Simulation summary

GGA-PBE run on D8₈ Mn₅Si₃ finished: volume = 12.3 Å³/atom; vs observed: volume = 12.44 Å³/atom (diffraction)